Benchmark for K2U7O22 (Pbam)

### Volume
| source | value | notes |
|---|---|---|
| experiment | 15.79 Å³/atom | diffraction |
| r²SCAN | 16.03 Å³/atom | calculated |